DFT results

Cu2GeS4 (I-42m) was studied in GGA-PBEsol, where its lowest optical phonon at the zone centre (negative if imaginary) equals 99.85 cm⁻¹. Ta3Cu2 (I4/mmm) was studied in r²SCAN, where its lowest optical phonon at the zone centre (negative if imaginary) equals 98.03 cm⁻¹. Within GGA-PBEsol, TaVN2 (Pmma) is found to have a lowest optical phonon at the zone centre (negative if imaginary) of 123.9 cm⁻¹, an electron-phonon coupling constant λ of 0.375 and an electrons' mean free path at 300 K of 7.288 nm. Within GGA-PBEsol, ordered Hg0.5Cd0.5C2N2S2 (I-4) is found to have a lowest optical phonon at the zone centre (negative if imaginary) of 30.26 cm⁻¹, a mean electronic relative permittivity of 3.432, a long-wavelength refractive index (mean over directions) of 1.853 and a birefringence (extraordinary less ordinary index) of -0.175. Experimentally, it has a refractive index of 1.7583 (single crystal, at 589.3 nm, along c, 293 K). Sc2MoC2 (C2/c) was studied in MACE-MPA-0 (machine-learned potential), where its lowest optical phonon at the zone centre (negative if imaginary) equals 125.5 cm⁻¹. Within GGA-PBEsol, NbFeSb half-Heusler (-1% isotropic strain within the (001) plane) is found to have a lowest optical phonon at the zone centre (negative if imaginary) of 206.2 cm⁻¹, a mean lattice thermal conductivity at 300 K of 29.52 W/(m K), a lattice thermal conductivity across the c axis at 300 K of 29.95 W/(m K), a lattice thermal conductivity along the c axis at 300 K of 28.65 W/(m K) and a mean lattice thermal conductivity at 300 K with a single isotope of each element of 29.80 W/(m K). Measurements on unstrained NbFeSb (F-43m) find a thermal conductivity of 17 W/(m K) (polycrystal, 295 K). Zr2Co2NiPd (C2/m) was studied in EAM (force field), where its lowest optical phonon at the zone centre (negative if imaginary) equals 73.09 cm⁻¹. Within r²SCAN, rhombohedral perovskite KNbO3 (+1% isotropic strain within the (0001) plane) is found to have a lowest optical phonon at the zone centre (negative if imaginary) of 175.7 cm⁻¹, a mean electronic relative permittivity of 4.769, a long-wavelength refractive index (mean over directions) of 2.184 and a birefringence (extraordinary less ordinary index) of -0.120. In the lab, unstrained KNbO3 (Amm2) shows an electronic permittivity of 4.69 and a refractive index of 2.2912 (single crystal, at 600 nm). In the lab, unstrained KNbO3 (orthorhombic, Amm2) shows a size of the birefringence of 0.1323 (single crystal, at 1064 nm). chloromagnesite (MgCl2) (shear strain of +3.6% between the [1-100] and [11-20] directions) was studied in rVV10, where its lowest optical phonon at the zone centre (negative if imaginary) equals 148.6 cm⁻¹. ordered HgS0.25Se0.75 (Cm) (same cell size and shape as Cd4SSe3) was studied in MACE-MPA-0 (machine-learned potential), where its lowest optical phonon at the zone centre (negative if imaginary) equals 16.85 cm⁻¹. Within r²SCAN, BN (F-43m) ([001] axis strained by +3.6%, remaining dimensions unchanged) is found to have a lowest optical phonon at the zone centre (negative if imaginary) of 978.2 cm⁻¹. Cd2PbS2Te (P3m1) (same cell size and shape as Cd2HgS2Te) was studied in r²SCAN, where its lowest optical phonon at the zone centre (negative if imaginary) equals -25.43 cm⁻¹. La3SnO (Pm-3m) was studied in HSE, where its lowest optical phonon at the zone centre (negative if imaginary) equals 92.98 cm⁻¹. ordered ZnS0.8Te0.2 (I-4) was studied in r²SCAN, where its lowest optical phonon at the zone centre (negative if imaginary) equals 83.36 cm⁻¹, its mean lattice thermal conductivity at 300 K equals 17.54 W/(m K), its lattice thermal conductivity across the c axis at 300 K equals 17.83 W/(m K), its lattice thermal conductivity along the c axis at 300 K equals 16.96 W/(m K) and its mean lattice thermal conductivity at 300 K with a single isotope of each element equals 18.90 W/(m K). Within GGA-PBEsol, Ca2SnSe2S (Imm2) (+2.25% equibiaxial strain in (001), other strain components zero) is found to have a lowest optical phonon at the zone centre (negative if imaginary) of 34.26 cm⁻¹, a mean electronic relative permittivity of 9.810 and a long-wavelength refractive index (mean over directions) of 3.132. Within HSEsol, VWRhPt (Pmmm) (shear strain of +3% between the [100] and [001] directions) is found to have a lowest optical phonon at the zone centre (negative if imaginary) of 115.7 cm⁻¹. Mo4Cr (I4/m) was studied in SevenNet-l3i5 (machine-learned potential), where its lowest optical phonon at the zone centre (negative if imaginary) equals 105.2 cm⁻¹. Within GGA-PBEsol, Y2AsTe (R3m) is found to have a lowest optical phonon at the zone centre (negative if imaginary) of 111.8 cm⁻¹, a resistivity from phonons at 300 K (in the basal plane) of 25.45 μΩ cm, a resistivity from phonons at 300 K (along c) of 167.6 μΩ cm, an electron-phonon coupling constant λ of 0.247 and an electrons' mean free path at 300 K of 6.593 nm. MoBr6 (R-3) (at 8 GPa) was studied in DFT-LDA, where its lowest optical phonon at the zone centre (negative if imaginary) equals 79.47 cm⁻¹. Within r²SCAN, FePd2Cu (P4/mmm) (uniaxial [001] strain of -1.5%) is found to have a lowest optical phonon at the zone centre (negative if imaginary) of 106.2 cm⁻¹. Within MACE-MPA-0 (machine-learned potential), LiZrBi (P4/nmm) is found to have a lowest optical phonon at the zone centre (negative if imaginary) of 56.15 cm⁻¹. Ca2Y4SO7 (R3m) was studied in SevenNet-0 (machine-learned potential), where its lowest optical phonon at the zone centre (negative if imaginary) equals 71.35 cm⁻¹. Within rVV10, ordered PtSe1.2Te0.8 (P3m1) is found to have a lowest optical phonon at the zone centre (negative if imaginary) of 20.41 cm⁻¹. Within PET-MAD-S 1.6 (machine-learned potential), In4HgSeTe2 (P2/m) (external pressure of 4 GPa) is found to have a lowest optical phonon at the zone centre (negative if imaginary) of 35.72 cm⁻¹.